Computed values

formula	space group	case	theory	remark	result	measured
GaAlO3 (gallium aluminum oxide)	R3c, rhombohedral	-	PET-OMAD-S+D3(BJ) (machine-learned potential)	-	average volume per atom 9 Å³ per atom	-
CsInO2	P63/mmc	at 8 GPa	LDA	-	reciprocal of the direction-averaged inverse hole effective mass 0.947 m_0	-
intermetallic MoCo2Al	Fm-3m, cubic	+3% uniaxial strain along [001], other dimensions held	r2SCAN	-	magnetization M 0.7 μ_B/atom	-
intermetallic HfZn2	Fd-3m, cubic	on the lattice of HfCo2	PBEsol	-	bulk elastic modulus 274 GPa	-
ordered InSe0.75S0.25	P3m1, trigonal	-	PBE+D3(BJ)	-	bulk elastic modulus 28 GPa	-
WC-type NbN	P-6m2	+2% biaxial strain in the (0001) plane, other dimensions held	optB88-vdW	-	frequency of the lowest Γ-point optical mode (negative values denote imaginary frequencies) 475.5 cm^-1	-
LuTaP2Cl2	R-3m, rhombohedral	-	PET-OMat-S (machine-learned potential)	without LO-TO splitting	highest optical phonon frequency at Γ 347 cm^-1	-
Sb2RuCoO6	P4mm, tetragonal	at 2 GPa	LDA	doubtful: it relaxed to a cell whose proportions differ from the given one's by over 8%	N(E) within ~0.2 eV of E_F 0.552 states/eV per atom; largest local magnetic moment (spin contribution) 0.001 μB	-
ordered Zr0.5Hf0.5O2	P21/m, monoclinic	at 6 GPa	HSE06@PBE	-	calculated minimum direct band gap 6.381 eV	-
ordered Hf0.5Zr0.5S2	P21/c, monoclinic	-	HSE06@PBE	-	calculated minimum direct band gap 1.355 eV	-
ordered LiCl0.75Br0.25	R-3m, rhombohedral	at 4 GPa	PBE	-	(V − V_0)/V_0 -10.04 %	-
GeSb2Se4	R3m, rhombohedral	-	rev-vdW-DF2	-	energy relative to the I-4m2 phase -90.84 meV atom⁻¹	-
HfSiTe	P4/nmm	-3% uniaxial strain along [110]	PBE+D3(BJ)	-	average volume per atom 21 Å³ per atom	unstrained HfSiTe (P4/nmm): volume 21.84 Å³/atom (diffraction)
AuGaSeTe	P3m1	-	PBEsol	-	heat of formation -0.1 eV per atom	-
CuGaSiO4	C2/m, monoclinic	-	LAK	doubtful: it includes the strain energy of another functional's geometry	heat of formation -1.9 eV per atom	-
intermetallic Sr2Ag5Zn5	P6mm, hexagonal	-	RPBE	doubtful	N(E) within ~0.4 eV of E_F 0.483 states/eV per atom	-
trigonal Te	P3121	+2.4% uniaxial strain along [1-100]	r2SCAN	without LO-TO splitting	highest optical phonon frequency at Γ 145 cm^-1	unstrained Te (crystalline tellurium (helical chains), P3121): highest zone-centre phonon 144 cm⁻¹ (Raman spectroscopy)
intermetallic GdHgAl	P63/mmc, hexagonal	-	PBE	-	largest local magnetic moment (spin contribution) 6.879 μB	-
manganese telluride	Cmcm, orthorhombic	-	PBEsol	-	a 3.927 Å; unit-cell parameter b 7.351 Å; c lattice constant 5.887 Å; mass density 7.134 g/cm^3; average nearest-neighbor distance 2.752 Å	MnTe (hexagonal, P63/mmc): density 6 g/cm³ (298 K)
HfGe4SiN8	C2/m, monoclinic	-2.25% uniaxial strain along [001]	PET-OMat-S (machine-learned potential)	-	average volume per atom 10 Å³ per atom	-
CsSb2Se4	P-1, triclinic	+1% biaxial strain in the (001) plane	PBE+D3(BJ)	-	average volume per atom 31 Å³ per atom	-
niobium	-	-	PBE	-	N(E) within ~0.2 eV of E_F 1.528 states/eV per atom; Fermi velocity averaged over the Fermi surface 5.569 10⁵ m/s	-
gallium nitride	-	-	GW (G0W0 from LDA)	-	calculated minimum direct band gap 3.237 eV	band gap 3.4 eV (wurtzite, optical)
Pd2Ni2GeSi3	Pm, monoclinic	-	PBEsol	-	average volume per atom 14 Å³ per atom	-
Ga5AlN6 (gallium aluminum nitride)	P31m, trigonal	+2% uniaxial strain along [11-20], other dimensions held	PBE	-	calculated minimum direct band gap 1.925 eV	-
molybdenum ditelluride	-	2D sheet, +2.4% biaxial strain in its plane	HSE06	-	calculated E_gap 1.3 eV	-
CdMg2ZnTe4 (cadmium magnesium zinc telluride)	P-42m, tetragonal	-1% uniaxial strain along [100]	PBEsol	-	c lattice constant 6.389 Å; mass density 4.764 g/cm^3; average nearest-neighbor distance 2.701 Å; min. Te–1NN distance 2.649 Å; maximum distance from Te to its first-shell neighbors 2.808 Å; average transverse strain 0.401 %	-
In4AlP4As	Cm, monoclinic	-	PBE	-	reciprocal of the direction-averaged inverse hole effective mass 0.135 m_0	-
Hf2CN	R-3m, rhombohedral	-	PBEsol	-	average volume per atom 12 Å³ per atom	-
GaAlN2	P3m1	-	r2SCAN	-	energy relative to the Cm phase 1.92 meV atom⁻¹	-
HfSnSe4 (hafnium tin selenide)	P-4m2, tetragonal	at 2 GPa	PBEsol	-	(V − V_0)/V_0 -2.824 %	-
nickel diselenide	Pa-3, cubic	-	LDA	-	N(E) within ~0.4 eV of E_F 0.599 states/eV per atom	-